Crystal & Space group & Method & Atomic volume [Å³ per atom] & experiment \\
\hline
TaIr3 & R-3m, No. 166 & OFR2 & 14.7 & TaIr3 (Pm-3m): volume 14.67 Å³/atom (diffraction) \\